CsVF4 (space group P4/mmm) by r2SCAN+U → largest site-resolved magnetic moment 1.50 Bohr magnetons, saturation magnetization 0.00 T, energy of the lowest non-ferromagnetic order relative to the ferromagnetic state -12 meV per magnetic atom
nickelous oxide (space group Fm-3m) by r2SCAN+rVV10 → largest site-resolved magnetic moment 1.57 Bohr magnetons, saturation magnetization 0.00 T, energy of the lowest non-ferromagnetic order relative to the ferromagnetic state -172.8 meV per magnetic atom; vs observed: ordered moment 2.2 μB (for Ni, 300 K, magnetic X-ray scattering)
Ba4Fe3SnO12 (space group Im-3) by r2SCAN → largest site-resolved magnetic moment 3.07 Bohr magnetons, saturation magnetization 0.54 T, abs(P(E_F)) 100 %, energy of the lowest non-ferromagnetic order relative to the ferromagnetic state 10 meV per magnetic atom
TcPt3 (space group Pm-3m) by r2SCAN → largest site-resolved magnetic moment 2.23 Bohr magnetons, saturation magnetization 0.63 T, abs(P(E_F)) 43 %
V3MoO6 (space group R3) by r2SCAN+U → largest site-resolved magnetic moment 1.61 Bohr magnetons, saturation magnetization 0.00 T, energy of the lowest non-ferromagnetic order relative to the ferromagnetic state -64 meV per magnetic atom
europous iodide (space group Pnma) by r2SCAN+rVV10 → largest site-resolved magnetic moment 6.94 Bohr magnetons, saturation magnetization 0.67 T, energy of the lowest non-ferromagnetic order relative to the ferromagnetic state 1 meV per magnetic atom
manganous ferrite (space group Cm) by r2SCAN → largest site-resolved magnetic moment 3.68 Bohr magnetons, saturation magnetization 0.63 T, abs(P(E_F)) 2 %, energy of the lowest non-ferromagnetic order relative to the ferromagnetic state -240 meV per magnetic atom; vs observed: MnFe2O4 (spinel, Fd-3m): ordered moment 4.6 μB (powder, for Mn, 4.2 K, mean over tetrahedral A site, about 81% Mn, rest Fe, neutron diffraction), saturation magnetisation 0.5 T (293 K)
BaSnMo2O6 (space group R3m) by r2SCAN (remark: the magnetic order is undecided) → largest site-resolved magnetic moment 0.83 Bohr magnetons, saturation magnetization 0.04 T, abs(P(E_F)) 2 %
CsKRuO4 (space group C2) by r2SCAN → largest site-resolved magnetic moment 0.79 Bohr magnetons, saturation magnetization 0.00 T, energy of the lowest non-ferromagnetic order relative to the ferromagnetic state -1 meV per magnetic atom
Lu2CoTcO6 (space group P21/m) by r2SCAN → largest site-resolved magnetic moment 2.45 Bohr magnetons, saturation magnetization 0.00 T, energy of the lowest non-ferromagnetic order relative to the ferromagnetic state -64 meV per magnetic atom
Fe2BeB2 (space group P4/mbm) by PBEsol → largest site-resolved magnetic moment 0.98 Bohr magnetons, saturation magnetization 0.60 T, abs(P(E_F)) 80 %, energy of the lowest non-ferromagnetic order relative to the ferromagnetic state 21 meV per magnetic atom
iron difluoride (space group C2/m) by r2SCAN+U → largest site-resolved magnetic moment 3.45 Bohr magnetons, saturation magnetization 0.43 T, energy of the lowest non-ferromagnetic order relative to the ferromagnetic state -21 meV per magnetic atom; vs observed: FeF2 (P42/mnm): ordered moment 4 μB (for Fe, 23 K); FeF2 (amorphous): saturation moment per atom 1.3 μB (film, approximate; saturated at high field, below 21 K, magnetization)
PbFeSbBr7 (space group P-1) by r2SCAN+rVV10 (remark: the magnetic order is undecided) → largest site-resolved magnetic moment 3.58 Bohr magnetons, saturation magnetization 0.15 T, energy of the lowest non-ferromagnetic order relative to the ferromagnetic state 0.0 meV per magnetic atom
CeNi2Al3 (space group P6/mmm) by r2SCAN → largest site-resolved magnetic moment 0.57 Bohr magnetons, saturation magnetization 0.00 T, abs(P(E_F)) 0.0 %, energy of the lowest non-ferromagnetic order relative to the ferromagnetic state -15 meV per magnetic atom
LiCrS2 (space group I41/amd) by PBE → largest site-resolved magnetic moment 2.63 Bohr magnetons, saturation magnetization 0.00 T, energy of the lowest non-ferromagnetic order relative to the ferromagnetic state -5 meV per magnetic atom; vs observed: LiCrS2 (P-3m1): ordered moment 2.26 μB (for Cr, powder neutron diffraction)
KVCl3 (space group P6_3/mmc) by r2SCAN → largest site-resolved magnetic moment 2.38 Bohr magnetons, saturation magnetization 0.00 T, energy of the lowest non-ferromagnetic order relative to the ferromagnetic state -159 meV per magnetic atom
Rb2MnO3 (space group C2/c) by r2SCAN+U → largest site-resolved magnetic moment 2.64 Bohr magnetons, saturation magnetization 0.00 T, energy of the lowest non-ferromagnetic order relative to the ferromagnetic state -65 meV per magnetic atom
FeTiF8 (space group C2/m) by r2SCAN+U → largest site-resolved magnetic moment 3.20 Bohr magnetons, saturation magnetization 0.00 T, energy of the lowest non-ferromagnetic order relative to the ferromagnetic state -1 meV per magnetic atom
RbNaGd2O4 (space group Cmcm) by PBE → largest site-resolved magnetic moment 6.77 Bohr magnetons, saturation magnetization 0.00 T, energy of the lowest non-ferromagnetic order relative to the ferromagnetic state -5.9 meV per magnetic atom
CrTi2O5 (space group C2/c) by r2SCAN → largest site-resolved magnetic moment 2.34 Bohr magnetons, saturation magnetization 0.28 T, abs(P(E_F)) 100 %
Ti3HgN (space group Pm-3m) by PBEsol (remark: the magnetic order is undecided) → largest site-resolved magnetic moment 0.14 Bohr magnetons, saturation magnetization 0.11 T, abs(P(E_F)) 8 %, energy of the lowest non-ferromagnetic order relative to the ferromagnetic state 1 meV per magnetic atom
perovskite calcium ferrate(IV) (space group Pnma) by r2SCAN+rVV10 (remark: the magnetic order is undecided) → largest site-resolved magnetic moment 3.10 Bohr magnetons, saturation magnetization 0.85 T, abs(P(E_F)) 4 %, energy of the lowest non-ferromagnetic order relative to the ferromagnetic state 2 meV per magnetic atom; vs observed: ordered moment 3.5 μB (for Fe, the larger of two Fe moments, in a spiral model, at 15 K, by neutron diffraction, on a powder)
FeNiP (space group P-62m) by r2SCAN → largest site-resolved magnetic moment 2.65 Bohr magnetons, abs(P(E_F)) 8 %
KCuMn2O6 (space group C2/m) by r2SCAN+U (remark: the magnetic order is undecided) → largest site-resolved magnetic moment 2.68 Bohr magnetons, saturation magnetization 0.34 T, energy of the lowest non-ferromagnetic order relative to the ferromagnetic state -73 meV per magnetic atom
manganese(IV) oxide (space group Pmmn) by PBE → largest site-resolved magnetic moment 2.06 Bohr magnetons, saturation magnetization 0.00 T, energy of the lowest non-ferromagnetic order relative to the ferromagnetic state -109 meV per magnetic atom; vs observed: MnO2 (P42/mnm): ordered moment 2.34 μB (for Mn)
CoMnF4 (space group Cmmm) by r2SCAN+U → largest site-resolved magnetic moment 4.26 Bohr magnetons, saturation magnetization 0.31 T, energy of the lowest non-ferromagnetic order relative to the ferromagnetic state -23 meV per magnetic atom
nickelic oxide (space group C2/m) by r2SCAN+U → largest site-resolved magnetic moment 1.52 Bohr magnetons, saturation magnetization 0.49 T, abs(P(E_F)) 99 %, energy of the lowest non-ferromagnetic order relative to the ferromagnetic state 8.7 meV per magnetic atom
Co3FeO6 (space group R3) by PBE → largest site-resolved magnetic moment 0.97 Bohr magnetons, saturation magnetization 0.13 T, energy of the lowest non-ferromagnetic order relative to the ferromagnetic state 2.8 meV per magnetic atom
NaMn2SbSe (space group I4_1md) by r2SCAN → largest site-resolved magnetic moment 4.07 Bohr magnetons, saturation magnetization 0.00 T, energy of the lowest non-ferromagnetic order relative to the ferromagnetic state -382 meV per magnetic atom
TlFe2Se2 (space group Cmcm) by r2SCAN (remark: the magnetic order is undecided) → largest site-resolved magnetic moment 3.04 Bohr magnetons, saturation magnetization 0.00 T
orthorhombic argentic fluoride by r2SCAN → largest site-resolved magnetic moment 0.48 Bohr magnetons, saturation magnetization 0.00 T, energy of the lowest non-ferromagnetic order relative to the ferromagnetic state -52.5 meV per magnetic atom; vs observed: ordered moment 0.66 μB (orthorhombic, for Ag, 4.2 K)
Mn3Pt5Cu2 (space group P4/m) by r2SCAN → largest site-resolved magnetic moment 4.03 Bohr magnetons, saturation magnetization 0.00 T, abs(P(E_F)) 0.0 %, energy of the lowest non-ferromagnetic order relative to the ferromagnetic state -131.4 meV per magnetic atom